{"formula": "K4SiGeP4", "sg": "I222", "case": "-1% uniaxial strain along [001]", "xc": "HISS", "calculated bandgap [eV]": 2.13}
{"formula": "NaAgTiF6", "sg": "P312", "xc": "BEEF-vdW", "calculated bandgap [eV]": 2.53}
{"formula": "La3LuO6", "sg": "P3m1", "case": "+2.4% uniaxial strain along [0001]", "xc": "DFT (PBEsol)", "calculated bandgap [eV]": 3.74}
{"formula": "SrS2", "sg": "C2/c", "case": "on the lattice of CaS2", "xc": "DD-r²SCANH", "calculated bandgap [eV]": 2.90, "lab value": "SrS2 (C2/c): band gap 2.47 eV (nanostructure, diffuse reflectance)"}
{"formula": "BaSiN2", "sg": "I-42d", "case": "+0.8% biaxial strain in the (110) plane", "xc": "GW (G0W0@r²SCAN)", "calculated bandgap [eV]": 3.23, "lab value": "unstrained BaSiN2 (Cmce): optical gap 4.1 eV (roughly, at an unstated temperature)"}
{"formula": "ZrTe2", "sg": "P63mc", "case": "on the lattice of TiTe2", "xc": "HSE12", "calculated bandgap [eV]": 0.00}
{"formula": "Cs2BaCaZnSe4", "sg": "Cm", "case": "+3% biaxial strain in the (010) plane", "xc": "DFT-LDA", "calculated bandgap [eV]": 1.36}
{"formula": "SiGe3O8", "sg": "P-4", "case": "+2.4% biaxial strain in the (001) plane, other dimensions held", "xc": "HSE06 hybrid DFT", "calculated bandgap [eV]": 6.08}
{"formula": "WNb2C3", "sg": "Amm2", "xc": "mBEEF", "calculated bandgap [eV]": 0.00}
{"formula": "Ca2PbBr6", "sg": "C2/m", "xc": "evGW0@PBEsol", "calculated bandgap [eV]": 5.04}
{"formula": "ZrMo2O8", "sg": "Pmn21", "case": "+1% uniaxial strain along [010]", "xc": "HSE06 hybrid DFT", "calculated bandgap [eV]": 4.65}
{"formula": "Sr4CaTe5", "sg": "I4/mmm", "xc": "HSE06 hybrid DFT", "calculated bandgap [eV]": 2.45}
{"formula": "Hf2N2S", "sg": "P-3m1", "case": "at 4 GPa", "xc": "HSEsol", "calculated bandgap [eV]": 1.64}
{"formula": "Cs2KAc3Te6", "sg": "C2/m", "xc": "HISS+SOC", "calculated bandgap [eV]": 2.43}
{"formula": "BeZnSe2", "sg": "Pmc21", "xc": "DFT-LDA", "calculated bandgap [eV]": 2.15}
{"formula": "Cu4SSeTe2", "sg": "P3m1", "case": "+3% biaxial strain in the (10-10) plane, other dimensions held", "xc": "r2SCAN meta-GGA", "calculated bandgap [eV]": 0.00}
{"formula": "Na2GeN2", "sg": "I4/mmm", "case": "+1.5% biaxial strain in the (100) plane, other dimensions held", "xc": "DFT (PBEsol)", "calculated bandgap [eV]": 0.36}
{"formula": "VAs2", "sg": "C2/m", "xc": "revPBE0", "remark": "doubtful", "calculated bandgap [eV]": 0.26}
{"formula": "SrMg2Cu", "sg": "R3m", "case": "on the lattice of SrMg2Pt", "xc": "r²SCAN+SOC", "calculated bandgap [eV]": 0.00}
{"formula": "MoNb2TaC4", "sg": "Pmmm", "xc": "HSE06 hybrid DFT", "calculated bandgap [eV]": 0.00}
{"formula": "Cr3Ga", "sg": "Fm-3m", "xc": "HSE06 hybrid DFT", "calculated bandgap [eV]": 0.00}
{"formula": "Mn2GaSi", "sg": "P4/mmm", "xc": "AM05", "calculated bandgap [eV]": 0.00}
{"formula": "MoB", "sg": "I41/amd", "case": "+2.25% shear strain between [110] and [001]", "xc": "r2SCAN meta-GGA", "calculated bandgap [eV]": 0.00, "lab value": "unstrained MoB (α, I41/amd): band gap 0 eV (metallic, no gap)"}
{"formula": "Si3CGe2", "sg": "I-4m2", "case": "-1.2% uniaxial strain along [110]", "xc": "optPBE-vdW", "calculated bandgap [eV]": 0.00}